DFT results

crystal  space group  case  functional  remark  result  experiment
intermetallic W6Cr7  R-3m  +1.5% (0001) biaxial strain  DFT (PBE)  -  cell parameter a 4.893 Å; lattice parameter c 26.34 Å; crystal density 13.38 g/cm^3; average nearest-neighbor distance ⟨dNN⟩ 2.537 Å; min. Cr–1NN distance 2.429 Å; longest Cr–X distance (X = first-shell neighbor) 2.888 Å  -
Ru2Y2GeSi  Pmn21  uniaxially strained by +0.5% along [100]  DFT (PBE)  -  volume per atom 18.5 Å^3/atom  -
AlIn4PAs4  Cm  -  DFT (PBEsol)  -  formation energy -0.24 eV atom⁻¹  -
CdCuCl4 (cadmium copper chloride)  I-4  -  MACE-MPA-0 (machine-learned potential)  -  incompressibility 8 GPa  -
intermetallic Pd3AgSn  R3m  -  DFT (PBEsol)  -  crystal density 10.87 g/cm^3; average nearest-neighbor distance ⟨dNN⟩ 2.732 Å; cell parameter a 2.944 Å; lattice parameter c 33.32 Å; average Pd-site bond length (12 nearest neighbors) 2.842 Å  -
Ti2CrN3 (titanium chromium nitride)  Immm  -  SevenNet-l3i5 (machine-learned potential)  -  G_VRH 88.76 GPa; E_VRH 237.0 GPa  -
YIn2Ga9N12  P1  -1.5% biaxial strain in the (010) plane  DFT (PBE)  doubtful  directionally averaged hole effective mass (harmonic mean) 0.530 m₀  -
BaAl2PbO6 (barium aluminum lead oxide)  R32  -  MACE-MPA-0 (machine-learned potential)  -  lowest zone-center optical phonon frequency (negative if imaginary) -134.8 cm⁻¹  -
beta′-ZnAg  Pm-3m  uniaxially strained by +1.5% along [110]  DFT (PBE)  doubtful: the k-mesh, or the interpolation on it, may be too coarse  E(ε) − E(0) -1.666 meV atom⁻¹; uniaxial stress σ (positive in tension) -0.105 GPa  -
tetragonal BaO2  -  -2% (110) biaxial strain  HSE06@PBE  -  calculated smallest direct gap 3.909 eV  -
Mn6InGaC2 (manganese indium gallium carbide)  P4/mmm  -3% (001) biaxial strain  AM05  -  magnetization M 0.96 μB/atom  -
SiSe2  Ibam  -0.75% (100) biaxial strain  PBE+D3(BJ)  -  cell parameter a 5.878 Å; unit-cell parameter b 9.395 Å; lattice parameter c 5.794 Å; crystal density 3.861 g/cm^3; average nearest-neighbor distance ⟨dNN⟩ 2.294 Å; min. Si–1NN distance 2.294 Å  SiSe2 (Ibam): a = 6.003 Å (quoted from Pearson's Handbook, on the paper's own axes); unstrained SiSe2 (Ibam): density 3.65 g/cm³